DFT results

When PbGa<sub>2</sub>MnO<sub>6</sub> (space group #187) is calculated with DFT (PBEsol), the calculated band gap E<sub>g</sub> is 0.00 eV.

When BeZnS2 (space group R3m) (+3% biaxial strain in the (0001) plane) is calculated with GW (G₀W₀@PBE), the calculated E<sub>g</sub> (direct) is 4.554 eV.

We ran revPBE on Y3Sc4InN8 (space group Pm) and found that its calculated E<sub>g</sub> (direct) is 0.534 eV.

We ran DFT (PBE) on AuPtMnCo<sub>2</sub>Al<sub>5</sub> (space group #6) and found that its average DOS within approximately ±0.2 eV of the Fermi level is 0.437 states/eV per atom, its spin polarization P close to the Fermi level is -26.16 % and its largest local spin magnetic moment μ<sub>spin</sub> is 1.593 μ_B.

When Nb<sub>3</sub>Co<sub>2</sub>Rb<sub>3</sub>O<sub>12</sub> (space group #189) is calculated with PBE+U, the formation energy from the elements is -2.38 eV/atom.

When CdMgSSe (space group #156) (under uniaxial strain of +3.6% in the [11-20] direction) is calculated with GLLB-SC, the electron band mass is 0.21 mₑ.

We ran hybrid DFT (HSE06) on Si<sub>3</sub>GeO<sub>8</sub> (space group #25) (cell parameters taken from SnSi<sub>3</sub>O<sub>8</sub>) and found that its calculated band gap E<sub>g</sub> is 4.37 eV.

When SnSiGeO<sub>6</sub> (space group #1) is calculated with HSE06@PBE, the calculated band gap E<sub>g</sub> is 4.81 eV.

When alpha′-FeCo is calculated with DFT (LDA), the mean atomic volume is 10.5 A^3/atom. In the lab, it shows a volume of 11.66 Å³/atom (diffraction).

We ran DFT (r2SCAN) on TiHfPb<sub>2</sub>O<sub>6</sub> (space group #225) (-1% biaxial strain parallel to (001)) (remark: doubtful) and found that its electron band mass is 0.84 mₑ.

We ran DFT (PBE) on Al<sub>4</sub>Co (space group #166) and found that its lattice parameter a is 2.827 Å, its unit-cell edge length c is 32.09 Å, its ρ<sub>calc</sub> is 3.743 g/cm^3 and its mean NN distance is 2.601 Å.

When Heusler SnCo<sub>2</sub>Ti is calculated with DFT (r2SCAN), the mean atomic volume is 13.9 A^3/atom. Measurements on it find a volume of 14.02 Å³/atom (diffraction).

When Bi<sub>3</sub>Sn<sub>3</sub>Th<sub>2</sub> (space group #166) is calculated with DFT (PBEsol), the calculated band gap E<sub>g</sub> is 0.00 eV.

When δ-Al<sub>3</sub>Pd<sub>2</sub> is calculated with PET-MAD-S 1.6 (machine-learned potential), the formation energy from the elements is -0.79 eV/atom.

We ran PET-MAD-S 1.6 (machine-learned potential) on BiNb<sub>6</sub>Sb (space group #200) ([001]–[110] shear strain: +1.5%) and found that its energy difference ΔE with respect to the unstrained lattice is 0.918 meV/atom and its shear stress is 1.053 GPa.

When TiGe<sub>3</sub>O<sub>8</sub> (space group #12) is calculated with rigid-ion Morse (force field), the mean atomic volume is 9.7 A^3/atom.

We ran PBE0@PBE on In2AlN3 (space group I-4m2) and found that its calculated E<sub>g</sub> (direct) is 1.967 eV.

When CuGeO2 (space group P4/nmm) is calculated with rev-vdW-DF2, the lattice parameter a is 3.742 Å, the unit-cell edge length c is 7.669 Å, the ρ<sub>calc</sub> is 5.202 g/cm^3 and the mean NN distance is 1.968 Å.

We ran MACE-MPA-0+D3(BJ) (machine-learned potential) on InGaP2 (space group Pmn21) (+1% uniaxial strain along [100]) and found that its energy difference ΔE with respect to the unstrained lattice is 0.661 meV/atom and its uniaxial tensile stress (negative in compression) is 0.917 GPa.

We ran DFT (PBE) on Al<sub>5</sub>Ni<sub>2</sub> (space group #139) (under uniaxial strain of +1.2% in the [110] direction) and found that its mean atomic volume is 14.1 A^3/atom.

We ran PET-MAD-S 1.6+D3(BJ) (machine-learned potential) on HgPbS<sub>2</sub> (space group #156) (remark: without LO-TO splitting) and found that its highest Γ-point phonon frequency is 267 cm-1.

We ran DFT (r2SCAN) on CuAuTi<sub>2</sub>Si<sub>4</sub> (space group #115) (under an applied pressure of 10 GPa) and found that its mean atomic volume is 13.5 A^3/atom.

When Hf6C5 (space group C2/m) is calculated with DFT (LDA), the average DOS within approximately ±0.4 eV of the Fermi level is 0.229 states/eV per atom.

We ran Stillinger-Weber (force field) on CdHgS2 (space group Cm) (-1% uniaxial strain along [100]) and found that its energy difference ΔE with respect to the unstrained lattice is 0.692 meV/atom and its uniaxial tensile stress (negative in compression) is -0.887 GPa.

When GeSc2SeTe3 (space group Imm2) (-2.25% biaxial strain in the (100) plane) is calculated with DFT (PBEsol), the longest Sc bond length in the first coordination shell is 2.929 Å and the perpendicular strain ε<sub>⊥</sub> along the (100) normal is 0.411 %.

When PdLi<sub>2</sub> (space group #191) is calculated with DFT (r2SCAN), the mean atomic volume is 13.9 A^3/atom. In experiments on it, the volume is 14.09 Å³/atom (diffraction).

When Nb<sub>2</sub>TaZrN<sub>4</sub> (space group #187) (uniaxial ε_[0001] = +3%, ε<sub>⊥</sub> = 0) is calculated with r2SCAN+rVV10, the average DOS within approximately ±0.2 eV of the Fermi level is 0.226 states/eV per atom.

When ZnSnS<sub>2</sub> (space group #99) is calculated with rev-vdW-DF2, the average Fermi velocity is 4.180 10⁵ m/s.

We ran DFT (PBE) on HfSnO4 (space group Cmmm) (at 7.5 GPa) and found that its mean atomic volume is 12.2 A^3/atom.

When a two-dimensional crystal of indium(II) telluride is calculated with HSE06@PBE, the calculated band gap E<sub>g</sub> is 2.29 eV.

We ran DFT (LDA) on MoW<sub>2</sub>HfN<sub>2</sub> (space group #99) and found that its mean atomic volume is 12.1 A^3/atom.

When TaNbCN (space group R-3m) (R-3m order with 12% unlike pairs) is calculated with DFT (PBEsol), the mean atomic volume is 10.8 A^3/atom.